Calculated properties

| crystal | symmetry | case | method | remark | result | expt. |
|---|---|---|---|---|---|---|
| tetragonal AlN | P4_2/mnm, tetragonal | substitutional C impurity at the N site | r²SCAN with HSE06 band edges | - | (+1/0) defect level above the top of the valence band 0.85 eV; (+1/0) defect level below the bottom of the conduction band 4.35 eV; (0/-1) defect level above the top of the valence band 2.02 eV; (0/-1) defect level below the bottom of the conduction band 3.18 eV | - |
| orthorhombic GaTaO4 | Cmmm, orthorhombic | - | r2SCAN | - | theoretical E_gap 2.54 eV | GaTaO4 (P2/c): band gap = 4.61 eV (powder, diffuse reflectance) |
| Mn0.267Al0.733Sb | F-43m, cubic | chemically disordered alloy | r²SCAN+rVV10 | - | V/N 29.3 Å^3/atom | - |
| InSCl | P21/c | - | r²SCAN+rVV10 | - | theoretical single-layer band gap 3.42 eV; theoretical minimum direct band gap of the monolayer 3.47 eV | - |
| tetragonal Sr2Cu2ZnO2S2(103) surface | I4/mmm, tetragonal | top layer a half-occupied layer of ZnO, then Sr | r2SCAN | - | surface energy per unit area 0.74 J m-2 | - |
| bixbyite In2O3 | - | complex formed by a substitutional Zn impurity at the In site and a substitutional Zn impurity at the In site | HSE06 | the host may rearrange around Zn_In–Zn_In(+1) | total magnetic moment in charge state +1 1 Bohr magnetons | - |
| Cu2SiSe3 | Cmc21 | (010) surface, ending in Cu2SiSe3 over Cu2SiSe3 | r2SCAN | - | shift of the outer Se atoms toward the vacuum, relative to the slab midplane 0.10 angstrom; shift of the outer Si atoms toward the vacuum, relative to the slab midplane -0.96 angstrom; shift of the outer Cu atoms toward the vacuum, relative to the slab midplane -0.73 angstrom | - |
| orthorhombic BaZn2(BO3)2(001) surface | P2_12_12_1, orthorhombic | top layer a half-occupied layer of O, then Ba, B, O, Zn, 3 O, Zn, BO, BO, Zn, 3 O, Zn, O, B, Ba, 2 O and Ba, from the bulk band edges | r2SCAN | - | ionization potential 5.63 eV | - |
| orthorhombic CuRhSiS4(101) surface | Imma, orthorhombic | top layer Cu, then 3 S, from the bulk band edges | HSE06 | - | ionization potential 6.53 eV | - |
| hexagonal Ta5Al3C(10-11) surface | P6_3/mcm, hexagonal | top layer a half-occupied layer of TaAl, then TaAl and Ta2C | r2SCAN | - | surface energy per unit area 2.71 J m-2 | - |
| As2O5 | P41212 | C on O's site, site 8b at 0.02 0.76 0.67 | r²SCAN with HSE06 band edges | further charges may be stable | zero-phonon transition energy for hole capture by the q = -2 defect 2.87 eV; dFC (hole capture, initial charge state -2) 0.78 eV; ⟨ħω⟩ (h⁺ capture, initial q = -2) 65 meV; lower bound to the Huang-Rhys S factor for hole capture at a centre in charge state -2 12.1; classical nonradiative hole-trapping barrier (defect charge -2 before capture) 1.39 eV; free-to-bound emission peak (radiative hole capture, initial q = -2) 2.09 eV | - |
| tetragonal ZrSiO4(100) surface | I4_1/amd, tetragonal | top layer O, then ZrSiO2, from the bulk band edges | HSE06 | - | E_vac − E_CBM 2.52 eV | - |